[r²SCAN] lead zinc telluride PbZn4Te5 (No. 166), at a pressure of 2 GPa: theoretical band gap Eg = 0.0 eV
[N12-SX] MoTaSi2C4 (No. 156), ordered P3m1 structure with 20% unlike-atom pairs: theoretical band gap Eg = 0.0 eV
[LDA] orthorhombic tridymite (SiO2) (C2221), +1% uniaxial strain along [100]: theoretical band gap Eg = 5.4 eV [measured: unstrained SiO2 (phase not stated): band gap = 9.0 eV (300 K)]
[HSEsol] yttrium nickel palladium arsenide Y2NiPdAs2 (No. 26), +1.6% strain applied along the [010] axis: theoretical band gap Eg = 0.0 eV
[HSE06] ordered Al0.5Ga0.5N (No. 164): theoretical band gap Eg = 3.1 eV
[HSEsol] Ti-Ni-Al compound TiNiAl6 (No. 5): theoretical band gap Eg = 0.0 eV
[B1WC] ordered Hg0.2Zn0.4Cd0.4S0.2Te0.8 (No. 1): theoretical band gap Eg = 1.3 eV
[PBEsol] Ti-Ga-Al compound Ti3Ga3Al2 (No. 47): theoretical band gap Eg = 0.0 eV
[PBEsol] Ta4WCrZr2C8 (No. 2), under biaxial strain of -1.5% in the (001) plane: theoretical band gap Eg = 0.0 eV
[OFR2] Sr2PtCoSi2 (P-4m2), -0.8% biaxial strain in the (001) plane: theoretical band gap Eg = 0.0 eV
[HSE06] Mg-Y compound Mg5Y (No. 191): theoretical band gap Eg = 0.0 eV
[HSE06] CoTiRhSe4 (Cm): theoretical band gap Eg = 0.5 eV
[PBEsol+DMFT] Ni2LaAsN (No. 63), applied [001]–[010] shear of +3%: theoretical band gap Eg = 0.0 eV [measured: unstrained Ni2LaAsN (Cmcm): band gap = 0 eV (metallic, no gap)]
[PBEsol+DMFT] SrRuO3 (P63mc), at 10 GPa: theoretical band gap Eg = 0.0 eV [measured: SrRuO3 (Pnma) at ambient pressure: band gap = 0 eV (a metal, no gap)]
[HSE06] fluorite-type Sn2Pt, under biaxial strain of -0.75% in the (111) plane: theoretical band gap Eg = 0.0 eV
[HSE06] Mn2SbBi (No. 166), at the lattice parameters of Sc2SbBi: theoretical band gap Eg = 0.0 eV
[r²SCAN] Ba4CuAuSb2 (P4/mmm): theoretical band gap Eg = 0.6 eV
[HISS] C12Cl8N4S2 (No. 12), at a pressure of 1 GPa: theoretical band gap Eg = 1.5 eV
[HSE06] In5GaP3Sb3 (P3m1), +2.4% uniaxial strain along [0001], other dimensions held: theoretical band gap Eg = 0.0 eV
[optB88-vdW] Ni2Ge3 (C2/c): theoretical band gap Eg = 0.0 eV
[N12] V2CAs2 (R-3m), +1.5% biaxial strain in the (0001) plane: theoretical band gap Eg = 0.0 eV
[HSE06] cesium sodium tantalum oxide Cs2NaTa3O9 (No. 164): theoretical band gap Eg = 3.3 eV
[PBE0] hcp krypton (No. 194), at a pressure of 1.5 GPa: theoretical band gap Eg = 9.5 eV [measured: Kr (solid, Fm-3m) at ambient pressure: band gap = 11.7 eV (from Wannier series limit, n=2 and 3 lines, optical exciton series)]
[rev-vdW-DF2] Sn3S4Te2 (P-3m1): theoretical band gap Eg = 0.0 eV